DFT-PBE gives monoclinic O₂Zr a calculated band gap of 3.65 eV. Experiment gives it a band gap of 5.5 eV.
DFT-r2SCAN predicts that ScTaO4 (P-4m2) has a calculated band gap of 3.02 eV.
DFT-PBE predicts that ordered Sn₀.₂₅Si₀.₇₅ (P4̄m2) (under biaxial strain of +2% in the (110) plane) has a volume of 24.5 Å³ per atom.
EAM (force field) gives CoMg₆Ni₂ (P2) (remark: doubtful: it relaxed to a cell whose proportions differ from the given one's by over 8%) a volume of 19.2 Å³ per atom.